{"formula": "B66Ba13", "sg": "P4/mmm", "xc": "r2SCAN+rVV10", "formation energy per atom [eV per atom]": -0.5}
{"formula": "Lu2O7Zr2", "sg": "C2/m", "xc": "r2SCAN", "formation energy per atom [eV per atom]": -3.7}
{"formula": "Cl2Cu2O", "sg": "Fddd", "xc": "r2SCAN", "formation energy per atom [eV per atom]": -0.8, "measured": "formation enthalpy -384.6 kJ/mol (298 K)"}
{"formula": "GeIn32S31Sn8", "sg": "P1", "xc": "HSEsol", "formation energy per atom [eV per atom]": -0.5}
{"formula": "RbK2Sc9Te12", "sg": "C2/m", "xc": "r2SCAN+rVV10", "formation energy per atom [eV per atom]": -1.4}
{"formula": "Br4Cd3I4Sn2Te", "sg": "P-3m1", "xc": "r2SCAN+rVV10", "formation energy per atom [eV per atom]": -0.7}
{"formula": "CrLu2O6", "sg": "C2/c", "xc": "r2SCAN", "formation energy per atom [eV per atom]": -3.0}
{"formula": "AtBiCa2", "sg": "P63/mmc", "xc": "r2SCAN+rVV10", "formation energy per atom [eV per atom]": -1.3}